Ag6SiO4(SeO4) (space group I41/amd); DFT-r2SCAN (remark: without LO-TO splitting); top optical phonon 893 cm-1
doubly ordered perovskite NaYNiWO6; r2SCAN+U (remark: without LO-TO splitting); top optical phonon 860 cm-1
NH4GaF4 (ammonium tetrafluorogallate) (space group I4/mcm); r2SCAN+rVV10 (remark: has imaginary modes; without LO-TO splitting); top optical phonon 3479 cm-1
SrAl2SiO6 (space group C2/c); DFT-r2SCAN (remark: without LO-TO splitting); top optical phonon 1077 cm-1
GdLuO3 (space group Pnma); DFT-r2SCAN (remark: without LO-TO splitting); top optical phonon 645 cm-1
Sr6BiAl(BO3)6 (space group R-3); DFT-r2SCAN (remark: without LO-TO splitting); top optical phonon 1343 cm-1
perovskite samarium scandate; DFT-r2SCAN (remark: without LO-TO splitting); top optical phonon 667 cm-1; vs lab value: highest zone-centre phonon 665 cm⁻¹ (295 K, polarized Raman)
Sr2MgIrO6 (space group I4/m); DFT-r2SCAN (remark: without LO-TO splitting); top optical phonon 790 cm-1
KTl2UI6 (space group R3); r2SCAN+U (remark: without LO-TO splitting); top optical phonon 114 cm-1
CrON (space group C2/m); DFT-r2SCAN (remark: without LO-TO splitting); top optical phonon 1150 cm-1
K5La4Si4O16F (space group I-4); DFT-r2SCAN (remark: without LO-TO splitting); top optical phonon 939 cm-1
InGa3O6 (space group P-1); DFT-r2SCAN (remark: without LO-TO splitting); top optical phonon 740 cm-1
SrMn(PO4)2 (space group C2/m); r2SCAN+U (remark: without LO-TO splitting); top optical phonon 1184 cm-1
monoclinic bismuth titanate; DFT-r2SCAN (remark: without LO-TO splitting); top optical phonon 852 cm-1
MgP2 (space group Pna21); DFT-r2SCAN (remark: without LO-TO splitting); top optical phonon 467 cm-1
AgBC4N4 (space group P-43m); DFT-r2SCAN (remark: without LO-TO splitting); top optical phonon 2321 cm-1
CrGeON (space group Pmc21); DFT-r2SCAN (remark: without LO-TO splitting); top optical phonon 863 cm-1
C4H5LiO6 (lithium hydrogen tartrate) (space group P21); r2SCAN+rVV10 (remark: without LO-TO splitting); top optical phonon 3454 cm-1
BiScGeO5 (space group C2/c); DFT-r2SCAN (remark: has imaginary modes; without LO-TO splitting); top optical phonon 800 cm-1
LaMn7O12 (space group C2/m); r2SCAN+U (remark: has imaginary modes; without LO-TO splitting); top optical phonon 572 cm-1; vs lab value: highest zone-centre phonon 644.2 cm⁻¹ (powder, 295 K, Raman)
La2NiRuO6 (space group P21/c); PBEsol+U (remark: without LO-TO splitting); top optical phonon 669 cm-1
CuCr4TiSe8 (space group F-43m); r2SCAN+U (remark: without LO-TO splitting); top optical phonon 283 cm-1
AgGaO(SO4) (space group C2/c); DFT-r2SCAN (remark: has imaginary modes; without LO-TO splitting); top optical phonon 1102 cm-1
In3AsTeSe2 (space group Cm); r2SCAN+rVV10 (remark: without LO-TO splitting); top optical phonon 235 cm-1
TlH5P2O8 (space group C2/c); DFT-r2SCAN (remark: has imaginary modes; without LO-TO splitting); top optical phonon 3092 cm-1
Ba2ZrTe2S2 (space group I4/mmm); r2SCAN+rVV10 (remark: without LO-TO splitting); top optical phonon 318 cm-1
Ba2SrV2O8 (space group R3m); DFT-r2SCAN (remark: has imaginary modes; without LO-TO splitting); top optical phonon 883 cm-1
Y2BiO5 (space group P21/c); DFT-r2SCAN (remark: has imaginary modes; without LO-TO splitting); top optical phonon 619 cm-1
Fe5SiB2 (space group I4/mcm); DFT-r2SCAN (remark: without LO-TO splitting); top optical phonon 627 cm-1
Ni2VGa (space group Fm-3m); DFT-r2SCAN (remark: without LO-TO splitting); top optical phonon 227 cm-1
Sr2GaTaO6 (strontium gallium tantalate) (space group I4/m); DFT-r2SCAN (remark: without LO-TO splitting); top optical phonon 854 cm-1
KLi6TaO6 (space group R-3m); DFT-r2SCAN (remark: without LO-TO splitting); top optical phonon 734 cm-1